1. Ti2ZnMgO6 (R3, no. 146), ε_biax = +1% in the (0001) plane, all other strains zero: PBE+U (remark: doubtful: it includes the strain energy of another functional's geometry) ΔE vs. the undeformed cell 1.891 meV atom⁻¹
2. Co5C8 (F-43m, no. 216): DFT (PBEsol) (remark: doubtful) electronic density of states near the Fermi level (within about 0.4 eV) 0.584 states/eV per atom, spin polarization near E_F -1.03 %
3. VTiO4 (Cm, no. 8): DFT (PBE) mean atomic volume 11.9 Å³/atom
4. MgCd3Se3Te (P3m1, no. 156): GLLB-SC calculated band gap 1.60 eV
5. MnSi (F-43m): optB88-vdW magnetic moment per atom 1.17 Bohr magnetons per atom [measured: MnSi (phase not stated): saturation moment per atom = 0.2 μB (helimagnet, moments aligned by field)]
6. Cu (Fm-3m): DFT-LDA mean atomic volume 11.1 Å³/atom [measured: volume = 11.81 Å³/atom (diffraction)]
7. Pb2CGe (P-4m2, no. 115), strained +2.25% in shear between [001] and [100]: DFT-LDA electronic density of states near the Fermi level (within about 0.2 eV) 0.305 states/eV per atom, ΔE vs. the undeformed cell 0.985 meV atom⁻¹, shearing stress 0.572 GPa
8. LaBiAl2O6 (P4/nbm): DFT (PBEsol) directionally averaged hole effective mass (harmonic mean) 1.020 mₑ, total-energy difference E − E(ordered I-42m) 3.734 meV atom⁻¹
9. HfZr2CN2 (I4/mmm, no. 139): DFT (PBE) electronic density of states near the Fermi level (within about 0.2 eV) 0.269 states/eV per atom
10. ordered CdS0.125Te0.875 (Pmmm, no. 47): DFT-LDA (remark: doubtful) electronic density of states near the Fermi level (within about 0.4 eV) 0.308 states/eV per atom
11. NbVSiN (R3m, no. 160), pressure: 4.5 GPa: r2SCAN meta-GGA volume change -2.281 %
12. GeC3O8 (C2, no. 5): GLLB-SC conduction-band effective mass 0.99 mₑ
13. niobium(III) nitride (Fm-3m, no. 225): PET-OMAD-S (machine-learned potential) mean atomic volume 10.5 Å³/atom [measured: volume = 10.52 Å³/atom (diffraction)]
14. CuTiPtMo9 (P4mm, no. 99): DFT-LDA electronic density of states near the Fermi level (within about 0.4 eV) 0.828 states/eV per atom
15. cubic zirconium(IV) oxide (Fm-3m, no. 225): AM05 mean atomic volume 10.8 Å³/atom [measured: volume = 11.34 Å³/atom (diffraction)]
16. ZrSnSe4, sheet: DFT-LDA lattice constant a 3.681 Å, lattice constant b 6.649 Å, mean NN distance 2.668 Å, thickness between the outermost atoms 3.183 Å, d_min(Sn–first shell) 2.679 Å, longest Sn–neighbour distance in the first coordination sphere 2.760 Å
17. ordered Si1.5Ge1.5N4 (Cc, no. 9): HSE06+D3(BJ) calculated band gap 5.06 eV
18. Mo5CrN6 (P-3m1, no. 164): DFT (PBE) mean atomic volume 9.7 Å³/atom
19. ZrGeTe4 (Cmc21): PBE+D3(BJ) formation energy -0.53 eV/atom
20. Zn6TeS2Se3 (C2, no. 5): PBE0@PBE calculated band gap 3.10 eV
21. wurtzite Si0.5Ge0.5 (P63mc, no. 186), -2.25% uniaxial strain parallel to [1-100]: PET-MAD-S 1.6 (machine-learned potential) min. optical phonon freq. at Γ (imag. as negative) 82.04 cm^-1
22. Zn6Bi3As (R-3m): DFT-LDA electronic density of states near the Fermi level (within about 0.2 eV) 0.324 states/eV per atom
23. Cu2NiSn (Amm2), -2% biaxial strain in the (001) plane: DFT (PBEsol) lattice constant a 4.167 Å, lattice constant b 5.321 Å, lattice constant c 9.437 Å, density 9.665 g cm⁻³, mean NN distance 2.551 Å, d_min(Cu–first shell) 2.499 Å
24. Pb2ZnO3 (P4/nmm, no. 129): r2SCAN meta-GGA (remark: doubtful: it includes the strain energy of another functional's geometry) formation energy -1.31 eV/atom
25. RhCoCuNi (Cm): AM05 (remark: doubtful: it includes the strain energy of another functional's geometry) energy difference ΔE with respect to the Pmm2 arrangement having 50% dissimilar-atom pairs -18.65 meV atom⁻¹
26. Sn2NiFe (P6/mmm, no. 191), pressure: 6 GPa: DFT (PBEsol) lattice constant a 5.147 Å, lattice constant c 8.487 Å, density 9.004 g cm⁻³, mean NN distance 2.573 Å, d_min(Sn–first shell) 2.573 Å, longest Sn–neighbour distance in the first coordination sphere 2.608 Å
27. ZnGeTi2O6 (R3, no. 146), (0001) in-plane biaxial strain of -1%: HSE03 calculated lowest direct band-gap energy E_dir 2.465 eV
28. FeB-type titanium monosilicide (Pnma, no. 62), (100) in-plane biaxial strain of -2.4%: DFT (PBE) lattice constant a 6.686 Å, lattice constant b 3.563 Å, lattice constant c 4.890 Å, density 4.330 g cm⁻³, mean NN distance 2.448 Å, d_min(Si–first shell) 2.374 Å [measured: TiSi (Pnma): a = 6.55, b = 3.64, c = 4.99 Å (published cell of synthetic TiSi, on the paper's own axes); unstrained TiSi (orthorhombic, Pnma): density = 4.32 g/cm³ (theoretical density)]
29. ordered Ga0.5Al0.5N (R-3m, no. 166), pressure: 3 GPa: DFT (PBEsol) min. optical phonon freq. at Γ (imag. as negative) 202.0 cm^-1, average high-frequency dielectric constant 6.245, static refractive index n(0) averaged over directions 2.499, extraordinary minus ordinary refractive index 0.012 [measured: Ga0.5Al0.5N (alloy, P63mc): electronic permittivity = 4.4 (film, in the basal plane, infrared ellipsometry)]
30. SnWSe4 (P3m1, no. 156): r2SCAN+rVV10 mean atomic volume 23.7 Å³/atom
31. AuCsO (Cmcm, no. 63): PBE+U+D3 conduction-band effective mass 1.16 mₑ
32. ordered ZnSe0.8Te0.2 (I-4m2, no. 119), strained +4.5% in shear between [110] and [001]: HSE06 hybrid DFT calculated lowest direct band-gap energy E_dir 1.989 eV